Simulation summary

Q: What does r2SCAN give for Y2Ni2Rh5Zn (space group P4/mbm)?
A: The absorptive part of the interband relative permittivity at 0.5 eV is 120, the absorptive part of the interband relative permittivity at 0.75 eV is 80, the absorptive part of the interband relative permittivity at 1 eV is 60, the absorptive part of the interband relative permittivity at 1.25 eV is 46, the absorptive part of the interband relative permittivity at 1.5 eV is 34 and the absorptive part of the interband relative permittivity at 2 eV is 21.

Q: What does r2SCAN give for VMn2Zn (space group P4/mmm)?
A: The Re ε_r at 633 nm wavelength is 14 and the absorptive part ε_2 of the complex permittivity for 633 nm light is 20.

Q: What does r2SCAN give for WRh3Zn2 (space group P4/mmm)?
A: The reflectance (λ = 450 nm) is 54 %, the reflectance (λ = 550 nm) is 61 %, the reflectance (λ = 633 nm) is 60 % and the reflectance (λ = 650 nm) is 60 %.

Task: estimate the r2SCAN+rVV10 result for C18H16Cl4N2O2 (space group P-1).
Answer: volume 10.4 Å³/atom
As measured, C18H16Cl4N2O2 (P-1) has a volume of 11.04 Å³/atom (273 K, diffraction).